{"compound": "ordered Hf0.8Zr0.2C", "space_group": "R-3m", "system": "+2% biaxial strain in the (0001) plane", "method": "r2SCAN", "calculated band gap [eV]": 0.00}
{"compound": "YScSi2O7", "space_group": "C2", "method": "PBEsol", "calculated band gap [eV]": 4.58}
{"compound": "TaWMoN3", "space_group": "P3m1", "system": "+2% biaxial strain in the (0001) plane", "method": "PBE", "calculated band gap [eV]": 0.00}
{"compound": "BaCaTi2O6", "space_group": "Amm2", "system": "-1.5% biaxial strain in the (001) plane, other dimensions held", "method": "r2SCAN", "calculated band gap [eV]": 2.47}
{"compound": "Bi2Sb4Se3Te6", "system": "sheet, +4% biaxial strain in its plane", "method": "PBE", "calculated band gap [eV]": 0.32}
{"compound": "Cs2PtCl6 (cesium hexachloroplatinate)", "space_group": "Fm-3m", "system": "+1.5% uniaxial strain along [001]", "method": "PBE", "calculated band gap [eV]": 2.00, "measured": "unstrained Cs2PtCl6 (Fm-3m): optical gap = 2.16 eV (powder)"}
{"compound": "AgInSe2", "space_group": "P3m1", "method": "PBEsol", "calculated band gap [eV]": 0.00, "measured": "AgInSe2 (I-42d): band gap = 1.18 eV"}
{"compound": "SnSSe", "system": "freestanding sheet", "method": "HSEsol", "calculated band gap [eV]": 0.71}
{"compound": "CaF2 (calcium fluoride)", "space_group": "P42/mnm", "system": "+3.6% biaxial strain in the (001) plane, other dimensions held", "method": "GW (G₀W₀@PBEsol)", "calculated band gap [eV]": 10.09, "measured": "unstrained CaF2 (fluorite, Fm-3m): band gap = 12.11 eV (298 K)"}
{"compound": "calcite-type AlBO3", "space_group": "R-3c", "method": "HSE06", "calculated band gap [eV]": 7.83}
{"compound": "SnO", "space_group": "Pmn21", "method": "PBE0", "calculated band gap [eV]": 2.83, "measured": "SnO (P4/nmm): band gap = 0.7 eV"}
{"compound": "AgNO3 (silver nitrate)", "space_group": "R3m", "system": "on the lattice of KNO3", "method": "PBE", "calculated band gap [eV]": 1.75}
{"compound": "CuInO2 (copper indium oxide)", "space_group": "P4mm", "method": "r2SCAN+rVV10", "calculated band gap [eV]": 0.00}
{"compound": "B3P2As", "space_group": "P3m1", "method": "GW (G₀W₀@PBEsol)", "calculated band gap [eV]": 1.66}
{"compound": "H2GeMoO6", "space_group": "R-3", "method": "PBE", "calculated band gap [eV]": 1.47}
{"compound": "SnGeSi2O8", "space_group": "P1", "system": "+1.5% uniaxial strain along [001], other dimensions held", "method": "HSE06@PBE", "calculated band gap [eV]": 5.25}